Simulation summary

Formula  Space group  Case  Theory  Remark  Result  experimental value
L11 CuNi  R-3m  (11-20) surface, 7.4 Å film  MACE-MPA-0 (machine-learned potential)  -  specific surface energy 2.08 J m⁻²  -
SnSiO4  No. 14  (010) surface plane, thickness t = 4.6 Å  PBEsol+D3  -  calculated energy gap 2.09 eV  -
zinc sulphide  No. 8  chlorine incorporated on the sulfur sublattice (site 4 of 5), 1 of 15 replaced  r2SCAN+SOC  doubtful: it includes the strain energy of another functional's geometry  substitution energy 2.07 eV  -
Al5NbC6  No. 12  -  r2SCAN  -  DOS near EF (about ±0.4 eV) 0.467 states/eV per atom  -
AlP  -  (110) film, about 10 Å thick  PBEsol  -  IP 5.73 eV  -
GeSiO4  No. 13  (001) surface plane, thickness t = 7.0 Å  r2SCAN  -  specific surface energy 1.79 J m⁻²  -
In2SeS  Cm  sheet, 1 layer  PBE+D3(BJ)  doubtful  IP 6.22 eV  -
Mg4Sb2O  No. 139  -  PBEsol  -  calculated Eg^dir 0.817 eV  -
Ge3Sb2Se6  No. 8  -  rVV10  -  DOS near EF (about ±0.4 eV) 0.194 states/eV per atom  -
gamma-gallium(II) selenide  No. 160  two-dimensional structure, 3-layer-thick film  PBE+D3(BJ)  -  mean nearest-neighbour distance 2.468 Å; vertical height h between the lowest and highest atoms 20.72 Å; average interlayer spacing 7.944 Å  -
aluminum antimonide  No. 63  (110) surface plane, thickness t = 12.5 Å  LDA  -  work function φ 4.83 eV  AlSb (F-43m): work function = 4.86 eV ((110) face)
aluminum nitride  No. 216  (110) surface plane, thickness t = 9.3 Å  PBE  -  calculated energy gap 2.71 eV  bulk AlN (zincblende, F-43m): band gap = 5.4 eV (indirect)
GeSi13  No. 160  -  PBE  -  unit-cell edge length a 3.885 Å; unit cell dimension c 66.60 Å  -
Sn2S3Se  No. 6  two-dimensional structure, 1L nanosheet  LDA  doubtful  conduction band minimum below the vacuum level 5.48 eV  -
Hf4PtCd  -  (100) slab, ~12 Å thick ({001} of the parent tetragonal lattice), outermost Hf replaced by Nb  r2SCAN  -  DOS near EF (about ±0.2 eV) 0.997 states/eV per atom  -
C40 tantalum disilicide  -  (0001) surface plane, thickness t = 11.0 Å  PBE  -  work function φ 4.20 eV  TaSi2 (P6222): work function = 4.71 eV (298 K)
Au2AgSn  No. 187  (11-20) surface plane, thickness t = 8.3 Å  PBE  doubtful: it includes the strain energy of another functional's geometry  specific surface energy 0.39 J m⁻²  -
Bi7Sb  No. 166  large pair separation  r2SCAN  -  shortest Sb–Sb distance 5.438 Å  -
PtNiZn2  -  (110) slab, ~9 Å thick ({101} of the parent tetragonal lattice), outermost Ni replaced by Co  r2SCAN  doubtful  work function φ 4.80 eV  -
HfZrNbN3  No. 156  -  PBEsol  -  elastic modulus C33 451.7 GPa; elastic modulus C44 220.8 GPa; Poisson's ratio νH in the Hill approximation 0.259; polycrystalline longitudinal sound velocity 7.182 km s⁻¹; polycrystalline transverse sound velocity 4.096 km s⁻¹; θD from the mean sound velocity 605.3 K  -
TaNbC2  No. 12  (100) surface plane, thickness t = 4.4 Å  PBEsol  -  specific surface energy 1.93 J m⁻²  -
Sn2Si4C3Ge3  No. 156  neutral tin-on-silicon antisite defect (site 1 of 4), 36-atom supercell, referenced to the pure elements  PBEsol  -  ΔEf 0.92 eV  -
TaNbAsP  Imm2  -  PET-OMat-S (machine-learned potential)  without LO-TO splitting  highest phonon wavenumber at q = 0 (without LO–TO splitting) 368 1/cm  -
HfZrCN  No. 123  -  PBE  -  min. optical phonon freq. at Γ (imag. as negative) 180.5 1/cm  -